Calculated properties

Mn3Al2Si3O12 (space group Ia-3d)
functional: r²SCANh
cell volume per atom: 9.7 A^3/atom
lab value: volume 9.79 Å³/atom (261 K, diffraction)

vacancy-ordered double perovskite Br6Cs2Te (space group #225)
functional: optB88-vdW
cell volume per atom: 36.2 A^3/atom
lab value: volume 35.85 Å³/atom (diffraction)

1T-CrTe2 (space group #164)
functional: r²SCAN0
cell volume per atom: 26.9 A^3/atom

hexagonal ILiO3 (space group #173)
functional: HSEsol
cell volume per atom: 12.8 A^3/atom
lab value: volume 13.44 Å³/atom (diffraction)